| formula | space group | system | method | remark | result | experiment |
|---|---|---|---|---|---|---|
| hexagonal Mn₃Sn | P6₃/mmc, hexagonal | - | LDA | - | net moment 1.08 μB/atom | - |
| trigonal ZrSnSe₂Te₂ | P3̄m1, trigonal | biaxially strained by -3% in the (0001) plane | rev-vdW-DF2 | - | density of states within about 0.2 eV of the Fermi level 0.563 states/eV per atom; energy relative to the unstrained cell 15.42 meV/atom; mean in-plane stress, positive in tension -1.930 GPa | - |
| rhombohedral Ba₂TiBiSe₆ | R3̄, rhombohedral | - | GGA-PBEsol | - | energy of formation -1.14 eV/atom | - |
| monoclinic Ti₂Co₇ | C2/m, monoclinic | - | MACE-MPA-0 (machine-learned potential) | - | shear modulus (Hill average) 61.90 GPa; Young's modulus (Hill average) 169.0 GPa; Poisson's ratio (Hill average) 0.365; longitudinal speed of sound in a polycrystal 6.112 km/s; transverse speed of sound in a polycrystal 2.817 km/s; elastic Debye temperature 412.4 K | - |
| double perovskite Sr₂CaIrO₆ | - | - | LDA | not the ground state | density of states within about 0.4 eV of the Fermi level 0.470 states/eV per atom; spin polarisation near the Fermi level 10.85 % | - |
| rhombohedral PbZn₅S₄Te₂ | R3, rhombohedral | - | GW (G0W0@r2SCAN) | - | calculated band gap 3.04 eV | - |
| orthorhombic Ca₄AgSnN₂ | Amm2, orthorhombic | - | HSE06 | - | calculated band gap 0.00 eV | - |
| tetragonal KCoF₃ | P4/mmm, tetragonal | -0.75% [001] uniaxial strain | r²SCAN | - | density of states within about 0.4 eV of the Fermi level 0.702 states/eV per atom; largest spin moment on one atom 2.730 μB; energy relative to the unstrained cell 0.571 meV/atom; uniaxial stress, positive in tension -1.151 GPa | unstrained KCoF3 (P4/mmm): ordered moment = 3.33 μB (powder, for Co, neutron diffraction) |